Simulation summary

orthorhombic Cl2HgLi2S (Cmc21)
functional: r2SCAN+rVV10
ΔEf: -1.4 eV atom⁻¹

tetragonal Hg3Na2Zr (P4/mmm)
functional: DFT-r2SCAN
ΔEf: -0.2 eV atom⁻¹

Ca2PtZnGe2 (P-6m2)
functional: r2SCAN+rVV10
ΔEf: -0.7 eV atom⁻¹

orthorhombic Cs2Sb2Sn (Ibam)
functional: r2SCAN+rVV10
ΔEf: -0.5 eV atom⁻¹

C14 Al2Zr (P63/mmc)
functional: DFT-PBE
ΔEf: -0.5 eV atom⁻¹
measured: formation enthalpy -162 kJ/mol (Knudsen effusion)

Li4Ni3FeO8 (P-1)
functional: r2SCANh
ΔEf: -1.7 eV atom⁻¹

cubic antiperovskite HNa3Se
functional: DFT-r2SCAN
ΔEf: -0.9 eV atom⁻¹

orthorhombic Dy3Hg3Sn2 (Cmcm)
functional: DFT-r2SCAN
ΔEf: -0.6 eV atom⁻¹

orthorhombic F2OTe (P212121)
functional: r2SCAN+rVV10
ΔEf: -1.8 eV atom⁻¹

monoclinic GaS (C2/m)
functional: r2SCAN+rVV10
ΔEf: -0.7 eV atom⁻¹
measured: GaS (P63/mmc): formation enthalpy -209.3 kJ/mol (298 K)

ZrSeS (P-3m1)
functional: r2SCAN+rVV10
ΔEf: -1.7 eV atom⁻¹

tetragonal BiO6RbTi2 (P4/mmm)
functional: r2SCAN+rVV10
ΔEf: -2.6 eV atom⁻¹

Ca2Pd (I4/mmm)
functional: DFT-PBEsol
ΔEf: -0.5 eV atom⁻¹

orthorhombic NbTa (Cmmm)
functional: DFT-r2SCAN
ΔEf: 0.0 eV atom⁻¹

LiYSb2 (P4/nmm)
functional: r2SCAN+rVV10
ΔEf: -0.9 eV atom⁻¹

Ca2Sn3O8 (C2/m)
functional: DFT-r2SCAN
ΔEf: -2.3 eV atom⁻¹

orthorhombic AgGaHgTe3 (C2221)
functional: HSE06+D3
ΔEf: -0.3 eV atom⁻¹

ScAgAu3 (Cm)
functional: DFT-PBEsol
ΔEf: -0.5 eV atom⁻¹

orthorhombic CaHfO3 (Cmcm)
functional: DFT-r2SCAN
ΔEf: -3.6 eV atom⁻¹
measured: CaHfO3 (Pnma): formation enthalpy -433 kcal/mol (298 K)

CsSnI3 (P4/mbm)
functional: r2SCAN+rVV10
ΔEf: -1.1 eV atom⁻¹

orthorhombic Cs3GaO6W (Cmc21)
functional: DFT-r2SCAN
ΔEf: -2.2 eV atom⁻¹

monoclinic Ge2KSbTe4 (C2/m)
functional: r2SCAN+rVV10
ΔEf: -0.3 eV atom⁻¹

orthorhombic Br2Ga3SbSe2 (Imm2)
functional: HSE06+D3
ΔEf: -0.6 eV atom⁻¹

YAlBr6 (R3)
functional: r2SCAN+rVV10
ΔEf: -1.7 eV atom⁻¹

rock-salt InP (Fm-3m)
functional: DFT-r2SCAN
ΔEf: -0.1 eV atom⁻¹
measured: InP (F-43m): formation enthalpy -75 kJ/mol (298 K, thermochemical tables)

trigonal C2ThZn2 (P-3m1)
functional: HSE06+D3
ΔEf: 0.0 eV atom⁻¹

Ta2O5 (Pmmn)
functional: DFT-r2SCAN
ΔEf: -3.1 eV atom⁻¹
measured: Ta2O5 (phase not stated): formation enthalpy -2020 kJ/mol

trigonal Ba2CdNa6O6 (P-31m)
functional: r2SCAN+rVV10
ΔEf: -1.7 eV atom⁻¹

WMoB2 (I41md)
functional: DFT-r2SCAN
ΔEf: -0.5 eV atom⁻¹

Ti3O2F (P4/mmm)
functional: DFT-r2SCAN
ΔEf: -2.6 eV atom⁻¹

Cu2MgGeSe4 (I-4)
functional: r2SCAN+rVV10
ΔEf: -0.6 eV atom⁻¹

MgTe2O5 (Pbcn)
functional: DFT-r2SCAN
ΔEf: -1.6 eV atom⁻¹